First-principles data

Compound  Symmetry  System  expt.  Theory  Remark  Result
rhombohedral CBrAs  R3m  -1.5% biaxial strain in the (0001) plane  -  HSE06+D3  -  calculated smallest direct gap 4.078 eV; hole mass (harmonic mean over directions) 1.262 m_e
Bi3O4Br  P4/mmm  -  -  DFT-PBEsol  -  lowest optical phonon at the zone centre (negative if imaginary) 55.24 cm⁻¹; mean electronic relative permittivity 6.840; long-wavelength refractive index (mean over directions) 2.615
PdSe2  Pa-3  +3.6% shear strain between [110] and [001]  -  DFT (r2SCAN)  -  energy relative to the unstrained cell 2.404 meV/atom; shear stress 1.030 GPa
cubic NbCr₃C₄  Pm3̄m  -3% biaxial strain in the (001) plane, other dimensions held  -  PET-OMat-S (machine-learned potential)  -  energy relative to the unstrained cell 27.94 meV/atom; mean in-plane stress, positive in tension -18.16 GPa
orthorhombic YPd  Cmcm  -  YPd (phase not stated): formation enthalpy = -190 kJ/mol (298 K, high temperature calorimetry)  DFT-PBEsol  -  energy of formation -0.89 eV/atom
cubic Hf₂CoMg  F4̄3m  -  -  PBEsol+SOC  -  density of states within about 0.2 eV of the Fermi level 1.082 states/eV per atom; largest spin moment on one atom 0.496 μB; largest orbital moment on one atom, in size 0.044 μB
Zr4PtCu  I422  +1% biaxial strain in the (100) plane  -  BEEF-vdW  -  volume 20.1 Å³/atom
trigonal Si₃GeSn₂  P3m1  -1% biaxial strain in the (0001) plane  -  PET-OMat-S (machine-learned potential)  -  energy relative to the unstrained cell 1.728 meV/atom; mean in-plane stress, positive in tension -1.101 GPa
orthorhombic Sn₅STe₄  Imm2  -  -  SG4  -  volume 29.5 Å³/atom
Mn2Fe3Ge  P63/mmc  -  -  DFT-PBEsol  without LO-TO splitting  top optical phonon 441 cm-1
RuPt2AgCu4  R-3m  -  -  PBEsol+DMFT  -  largest lasting moment of a d shell in the paramagnet 0.845 μB; largest instantaneous moment of a d shell 1.697 μB; mass enhancement of the quasiparticles 1.450
rhombohedral LaCdPS  R3̄m  -  -  DFT (r2SCAN)  -  bulk modulus 64 GPa
tetragonal CsPdC₂N₂Br  I4/mmm  -  -  r²SCAN0  -  calculated smallest direct gap 3.940 eV
monoclinic SnIBr₂  C2/m  -1% biaxial strain in the (001) plane  -  HSE06+D3  -  calculated smallest direct gap 3.073 eV
triclinic C₁₀H₇Sb₃  P1̄  -  -  B3LYP  doubtful: the k-mesh, or the interpolation on it, may be too coarse  calculated smallest direct gap 1.639 eV
rhombohedral InFeB₂O₆  R3̄  spins up-up-down  -  TASK  -  net moment 0.17 μB/atom
Ce2MnCuSi4  Amm2  -  -  DFT-PBEsol  -  density of states within about 0.2 eV of the Fermi level 1.319 states/eV per atom; spin polarisation near the Fermi level -18.09 %; largest spin moment on one atom 1.123 μB
rhombohedral W₂CoNiSi₂  R3̄m  -  -  RPA@r²SCAN  -  energy of formation 0.29 eV/atom
γ-manganous sulfide  -  at 1.5 GPa  MnS (F-43m) at ambient pressure: volume = 21.95 Å³/atom (diffraction)  mBEEF  not the ground state  volume 22.1 Å³/atom
monoclinic Pb₂Zr₃O₈  C2/m  -  -  DFT-PBEsol  -  energy of formation -2.75 eV/atom
orthorhombic SnC₆Si  Amm2  +2% uniaxial strain along [010], other dimensions held  -  rev-vdW-DF2  -  energy relative to the unstrained cell 0.328 meV/atom; uniaxial stress, positive in tension 0.471 GPa
orthorhombic CdMnSSe  Pmm2  spins ferromagnetic  -  DFT-PBEsol  -  energy of formation -0.45 eV/atom
rhombohedral Ti₂ScN  R3̄m  on the lattice of Ti2GaN  -  DFT-PBEsol  -  calculated band gap 0.00 eV
cubic TaRhNi₄  F4̄3m  +1% biaxial strain in the (111) plane  -  PET-OMat-S (machine-learned potential)  -  volume 12.4 Å³/atom
cubic Ge₇C  P4̄3m  +1.6% biaxial strain in the (111) plane, other dimensions held  -  TPSS  -  density of states within about 0.2 eV of the Fermi level 0.090 states/eV per atom
tetragonal LiAlSe₂ (lithium aluminum diselenide)  I4̄2d  -  LiAlSe2 (Pna21): band gap = 3.6 eV (powder, optical band gap)  DD-RSH-CAM  -  calculated smallest direct gap 4.572 eV
Nb3SnS5Se3  P3m1  at 0.5 GPa  -  GFN1-xTB (tight binding)  doubtful: it relaxed to a cell whose proportions differ from the given one's by over 8%  calculated band gap 0.00 eV
orthorhombic As₂TeO₆  Cmce  -  -  DFT-PBEsol  -  mean electron mass 0.52 m_e
orthorhombic Zr₄In₂AlGa  Cmmm  -2% biaxial strain in the (001) plane  -  DFT (r2SCAN)  -  lattice constant a 6.047 Å; lattice constant b 8.432 Å; lattice constant c 12.55 Å; density 7.176 g/cm³; mean distance to the nearest neighbour 3.019 Å; shortest distance from Zr to its first shell of neighbours 3.011 Å
ZnTiO3  R-3  -  ZnTiO3 (r-ZnTiO3, R-3): optical gap = 3.28 eV (assigned to this phase in a multiphase sol-gel powder, DR UV-vis)  evGW@r²SCAN  -  calculated smallest direct gap 5.505 eV
triclinic C₁₂H₁₂Cl₄N₂Ni  P1̄  -  -  DFT-PBEsol  -  mean electron mass 1.02 m_e
cinnabar (mercury(II) sulfide)  P3₂21  +0.75% biaxial strain in the (11-20) plane  unstrained HgS (P3221): volume = 23.55 Å³/atom (diffraction)  SevenNet-0+D3(BJ) (machine-learned potential)  -  volume 24.2 Å³/atom